Computed values

| Crystal | Symmetry | Functional | Result | expt. |
|---|---|---|---|---|
| barium titanate (BaTiO$_{3}$) | I4cm | r²SCAN | ε$_{∞}$ 5.37; lowest zone-center optical phonon frequency 100 cm-1; highest phonon frequency at Γ with the non-analytical term correction 759 cm-1; average frequency of the IR-active modes 131 cm-1 | BaTiO3 (tetragonal perovskite, P4mm): electronic permittivity 5.3 (single crystal, ellipsometry) |
| SrCdSbH | P3m1 | r²SCAN | ε$_{∞}$ 9.71; lowest zone-center optical phonon frequency 89 cm-1; highest phonon frequency at Γ with the non-analytical term correction 1244 cm-1; average frequency of the IR-active modes 115 cm-1 | - |
| bismuth triborate (BiB$_{3}$O$_{6}$) | C2 | HSE | ε$_{∞}$ 2.50; lowest zone-center optical phonon frequency 20 cm-1; highest phonon frequency at Γ with the non-analytical term correction 1538 cm-1 | BiB3O6 (monoclinic, C2): electronic permittivity 2.9 (single crystal, along b, 300 K, polarized IR reflectivity) |
| Ra$_{2}$YSbO$_{6}$ | Fm$\bar{3}$m | r²SCAN | ε$_{∞}$ 4.03; lowest zone-center optical phonon frequency 91 cm-1; highest phonon frequency at Γ with the non-analytical term correction 722 cm-1 | - |
| TiMoRu2As2 | R3m | r²SCAN | ε$_{∞}$ 24.86; minimum optical vibrational frequency 114 cm-1; highest phonon frequency at Γ with the non-analytical term correction 328 cm-1; largest principal refractive index 5.06; average Ru BEC -7.49 e | - |
| bismuth scandate (BiScO$_{3}$) | R3m | r²SCAN | ε$_{∞}$ 4.79; lowest zone-center optical phonon frequency 155 cm-1; highest phonon frequency at Γ with the non-analytical term correction 671 cm-1; average frequency of the IR-active modes 237 cm-1 | - |
| thallium magnesium chloride (TlMgCl$_{3}$) | Pnma | r²SCAN | ε$_{∞}$ 3.56 | - |
| Sr(OH)F | Pmn21 | r²SCAN | ε$_{∞}$ 2.29; lowest zone-center optical phonon frequency 72 cm-1; highest phonon frequency at Γ with the non-analytical term correction 3635 cm-1 | - |
| Rb2TiO3 | I4mm | r²SCAN | ε$_{∞}$ 3.55; lowest zone-center optical phonon frequency 19 cm-1; highest phonon frequency at Γ with the non-analytical term correction 852 cm-1 | - |
| Ba$_{2}$CaF$_{6}$ | P$\bar{3}$m1 | r²SCAN | ε$_{∞}$ 2.26; minimum optical vibrational frequency 61 cm-1; maximum phonon frequency ω$_{max}$ 441 cm-1 | - |
| Hg2SnBr6 | C2/m | r²SCAN | ε$_{∞}$ 5.42 | - |
| TlNdTe$_{2}$ | R$\bar{3}$m | r²SCAN | ε$_{∞}$ 9.05 | - |
| Rb2HfF6 | Fm-3m | r²SCAN | ε$_{∞}$ 1.99; lowest zone-center optical phonon frequency -45 cm-1; highest phonon frequency at Γ with the non-analytical term correction 595 cm-1 | - |
| NaBa2Nb3O10 | I-4m2 | r²SCAN | ε$_{∞}$ 4.29; minimum optical vibrational frequency 56 cm-1; highest phonon frequency at Γ with the non-analytical term correction 954 cm-1 | - |
| Na$_{4}$Al$_{3}$Si$_{3}$O$_{12}$Cl | P6$_{3}$ | r²SCAN | ε$_{∞}$ 2.08; lowest zone-center optical phonon frequency 45 cm-1; highest phonon frequency at Γ with the non-analytical term correction 1144 cm-1; average frequency of the IR-active modes 193 cm-1 | - |
| AgYS$_{2}$ | I4$_{1}$md | r²SCAN | ε$_{∞}$ 6.84; minimum optical vibrational frequency 7 cm-1; highest phonon frequency at Γ with the non-analytical term correction 345 cm-1; partial-Hessian vibrational wavenumber of Ag (other atoms frozen) 47 cm-1 | - |
| SbTeBr | Pnma | r²SCAN | ε$_{∞}$ 9.43 | - |
| NaMg$_{4}$(AsO$_{4}$)$_{3}$ | I$\bar{4}$2d | r²SCAN | ε$_{∞}$ 2.92; lowest zone-center optical phonon frequency 113 cm-1; highest phonon frequency at Γ with the non-analytical term correction 909 cm-1; average frequency of the IR-active modes 257 cm-1 | - |
| KF$_{2}$ | C2/m | r²SCAN | ε$_{∞}$ 2.53 | - |
| α-MoO$_{3}$·H$_{2}$O | - | r²SCAN | ε$_{∞}$ 3.49 | - |
| K3SrB5O10 | P-1 | r²SCAN | ε$_{∞}$ 2.44 | - |
| Li2HfF6 | P-31m | r²SCAN | ε$_{∞}$ 2.23; lowest zone-center optical phonon frequency 157 cm-1; highest phonon frequency at Γ with the non-analytical term correction 607 cm-1 | - |
| KAlSiO$_{4}$ | I$\bar{4}$ | r²SCAN | ε$_{∞}$ 2.28; lowest zone-center optical phonon frequency 94 cm-1; highest phonon frequency at Γ with the non-analytical term correction 1116 cm-1; average frequency of the IR-active modes 158 cm-1 | - |
| CsKCd3O4 | Cm | r²SCAN | ε$_{∞}$ 4.45; lowest zone-center optical phonon frequency 53 cm-1; highest phonon frequency at Γ with the non-analytical term correction 565 cm-1; average frequency of the IR-active modes 118 cm-1 | - |
| Na2ZnGeS4 | C2/c | r²SCAN | ε$_{∞}$ 4.44; lowest zone-center optical phonon frequency 28 cm-1; highest phonon frequency at Γ with the non-analytical term correction 445 cm-1; average frequency of the IR-active modes 37 cm-1 | - |
| LuHfO$_{3}$F | P2$_{1}$ | r²SCAN | ε$_{∞}$ 3.88; lowest zone-center optical phonon frequency 101 cm-1; highest phonon frequency at Γ with the non-analytical term correction 745 cm-1; average frequency of the IR-active modes 224 cm-1 | - |
| CsCl-type cesium fluoride | Pm$\bar{3}$m | r²SCAN | ε$_{∞}$ 2.53; lowest zone-center optical phonon frequency 90 cm-1; highest phonon frequency at Γ with the non-analytical term correction 229 cm-1; average frequency of the IR-active modes 90 cm-1 | CsF (Fm-3m): electronic permittivity 2.16 (293 K) |
| ReTc$_{5}$Sn$_{2}$As$_{12}$ | Fmm2 | r²SCAN | ε$_{∞}$ 24.37 | - |
| K$_{3}$BF$_{6}$ | Fm$\bar{3}$m | r²SCAN | ε$_{∞}$ 2.05; minimum optical vibrational frequency -19 cm-1; highest phonon frequency at Γ with the non-analytical term correction 695 cm-1; Pekar factor 1/ε$_{∞}$ − 1/ε_0 0.405 | - |
| CsBePO4 | Pnma | r²SCAN | ε$_{∞}$ 2.63 | - |
| Ga$_{5}$As$_{2}$PS$_{3}$ | Pmm2 | r²SCAN | ε$_{∞}$ 7.62; lowest zone-center optical phonon frequency 54 cm-1; highest phonon frequency at Γ with the non-analytical term correction 435 cm-1 | - |
| SrGeP$_{2}$Se$_{6}$ | P2$_{1}$ | r²SCAN | ε$_{∞}$ 6.90 | - |